Simulation summary

Crystal  Symmetry  Case  Functional  Remark  Result  measured
2H-molybdenum(IV) selenide  -  -  vdW-DF2  -  lattice parameter a 3.448 Å; lattice parameter c 13.673 Å  a = 3.292, c = 12.936 Å (X-ray diffraction)
cubic Laves phase LuIr<sub>2</sub>  -  -  r²SCAN  -  lattice parameter a 7.479 Å  a = 7.453 Å (diffraction)
gray As  R-3m  -  rev-vdW-DF2  -  average volume per atom 22.1 Å3/atom  volume 21.52 Å³/atom (299 K, diffraction)
TiOCl  Pmmn  -  RPBE  it relaxed far from the starting structure  E<sub>f</sub> -2.20 eV per atom  formation enthalpy -180 kcal/mol (298 K)
scheelite-type calcium molybdenum oxide  -  -  RPBE  -  highest Γ-point phonon frequency including LO-TO splitting 871 cm⁻¹  -
monoclinic Tl<sub>2</sub>SnS<sub>3</sub>  C2/m  -  r2SCAN0  -  calculated energy gap 2.53 eV  band gap 1.44 eV (monoclinic)
hexagonal Th<sub>7</sub>Rh<sub>3</sub>  P6<sub>3</sub>mc  -  HSEsol  -  E<sub>f</sub> -0.69 eV per atom  formation enthalpy -757.3 kJ/mol (hexagonal, 298 K)
ZnIn2Te4  I-4  -  optB86b-vdW  -  average volume per atom 33.7 Å3/atom  -
monoclinic diarsenic tritelluride  -  -  r²SCAN  -  second-order elastic constant C<sub>33</sub> 32.0 GPa; second-order elastic constant C<sub>44</sub> 26.6 GPa; second-order elastic constant C<sub>66</sub> 5.7 GPa  -
spinel ZnCr2S4  Fd-3m  -  r2SCAN, at 300 K with vibrations  -  average volume per atom 18.0 Å3/atom  volume 17.72 Å³/atom (diffraction)
yttrium hypocarbide electride  R-3m  -  GGA-PBEsol  -  E<sub>f</sub> -0.33 eV per atom  -
tetragonal perovskite barium metatitanate  -  r2SCAN-optimized structure  HISS  -  calculated energy gap 4.03 eV  band gap 3.3 eV (n-type)
indium mononitride (InN)  -  -  vdW-DF-cx  -  bulk elastic modulus 133 GPa  bulk modulus 139 GPa (wurtzite, X-ray)
perovskite barium metastannate  -  r2SCAN-optimized structure  r2SCANh  -  calculated lowest direct bandgap 2.87 eV  smallest direct gap 3.57 eV (cubic perovskite, single crystal, 300 K, STEM-EELS)
rhombohedral SnP<sub>2</sub>S<sub>6</sub>  R3  -  SCAN  -  E<sub>f</sub> -0.35 eV per atom  -
SmPO4  P21/c  -  LDA  of the electrons alone, at long wavelengths  RI 1.89; refractive index anisotropy (Δn) 0.0735  -